Simulation summary

r²SCAN gives SiC [Pnnm] (at 9 GPa) a calculated band gap of 0.48 eV. In experiments on SiC (6H, P63mc) at ambient pressure, the band gap is 2.9 eV (300 K, indirect).
GW (G0W0@PBE) predicts that ScGa₄YN₆ [P3m1, no. 156] (in the unit cell of YGa₄AlN₆) has a calculated band gap of 3.21 eV.
LDA predicts that PtCuRu₂O₈ [Immm, no. 71] (-1% (100) biaxial strain) has an electronic density of states near the Fermi level (within about 0.4 eV) of 0.630 states/eV per atom.
PET-OMat-S (machine-learned potential) predicts that Ag2IrNiCu2Al2 [P-4m2] has a lowest optical phonon frequency at Γ (imaginary shown as negative) of 73.47 1/cm.
GGA-PBEsol gives Al₂MoNb₃C₂ [P3m1, no. 156] a mean atomic volume of 14.0 Å3/atom.
MS1 predicts that AlAuIn₂Sb₂P₂ [P1, no. 1] has a calculated band gap of 0.60 eV.
PET-OMAD-S (machine-learned potential) predicts that InZnCsBr₂Cl₄ [C2, no. 5] has a modulus of rigidity (Hill average) of 5.34 GPa, a VRH Young's modulus of 14.48 GPa, a highest phonon frequency at q = 0 for the cell used in the calculation of 266.4 1/cm, an enthalpy of mixing ΔH_mix from the P312 end members CsZnInCl₆ and CsZnInBr₆ of -0.647 meV atom⁻¹, a Hill-averaged Poisson ratio of 0.356 and a polycrystalline longitudinal elastic wave velocity vl of 2.611 km s⁻¹.
GGA-PBEsol predicts that Al₃PtNb₂ [P3m1, no. 156] has an electronic density of states near the Fermi level (within about 0.2 eV) of 0.711 states/eV per atom.
vdW-DF3-opt1 gives Hf2NbCN2 [I4mm] a mean atomic volume of 11.4 Å3/atom.
WC gives Co₂Zn₃Y [Cmmm, no. 65] a magnetic moment of 0.31 μB/atom.
GGA-PBEsol gives omega-phase Ti (under uniaxial strain of +1.5% in the [0001] direction) a lowest optical phonon frequency at Γ (imaginary shown as negative) of 129.0 1/cm.
HSE12s predicts that Al₂Ru₃Mo [P4/mmm, no. 123] (in the unit cell of MoRu₃Si₂) (remark: without LO-TO splitting) has a maximum zone-center phonon frequency (no LO-TO splitting) of 371 1/cm.
HSE gives ordered Sr₀.₇₅Ca₀.₂₅S [Cmmm, no. 65] a calculated band gap of 3.44 eV.
PET-MAD-S 1.6 (machine-learned potential) gives In₄S₃ [R3̄m, no. 166] a mean atomic volume of 24.0 Å3/atom.
LDA (VWN) predicts that ScHAt₂ [P6₃/mmc, no. 194] has a calculated band gap of 1.66 eV.
GGA-PBEsol gives V4Al3 [I4/mmm] an electronic density of states near the Fermi level (within about 0.2 eV) of 0.609 states/eV per atom, a modulus of rigidity (Hill average) of 95.26 GPa, a VRH Young's modulus of 235.7 GPa, a C11 of 243.3 GPa, a C12 of 117.6 GPa and a C13 of 96.29 GPa.
r²SCAN gives Al₂GaZnIr₂Ti₃ [Amm2, no. 38] a mean atomic volume of 15.1 Å3/atom.
optPBE-vdW gives GaCuV₂ [Pmmm, no. 47] a heat of formation of -0.07 eV atom⁻¹.
WC predicts that ordered BaZn₁.₅Cd₀.₅O₃ [C2, no. 5] has a heat of formation of -1.89 eV atom⁻¹.
r2SCAN+SOC gives In₄NSb₃ [Pmm2, no. 25] a mean atomic volume of 29.1 Å3/atom.
GGA-PBEsol gives hexagonal CdS (under uniaxial strain of -0.5% in the [11̄00] direction) (remark: without LO-TO splitting) a maximum zone-center phonon frequency (no LO-TO splitting) of 297 1/cm. In experiments on CdS (F-43m), the highest zone-centre phonon is 246 cm⁻¹ (film, 4.1 nm, 100 K, in situ resonant Raman).
r²SCAN predicts that HfHgCl₆ [R3̄, no. 148] has a lowest optical phonon frequency at Γ (imaginary shown as negative) of 41.63 1/cm, a mean electronic dielectric constant ε∞ of 4.094, a long-wavelength refractive index n∞ averaged over polarisation directions of 2.023 and an optical birefringence (extraordinary minus ordinary) of 0.060.
GGA-PBEsol gives Al3BP3Sb [P3m1] (at 4 GPa) a lattice parameter along the a axis of 3.710 angstrom, a unit-cell parameter c of 12.77 angstrom, a density ρ of 3.343 g/cm^3, an average nearest-neighbor distance of 2.274 angstrom, a shortest bond length from P to its first coordination sphere of 2.202 angstrom and a maximum distance from P to its first-shell neighbors of 2.348 angstrom.
r²SCAN predicts that kesterite-type SnZnCu₂Se₄ (uniaxial strain ∥ [001]: -3%, transverse dimensions constant) has an E_strained − E_unstrained of 5.709 meV atom⁻¹ and a σ (uniaxial, tension positive) of -2.692 GPa.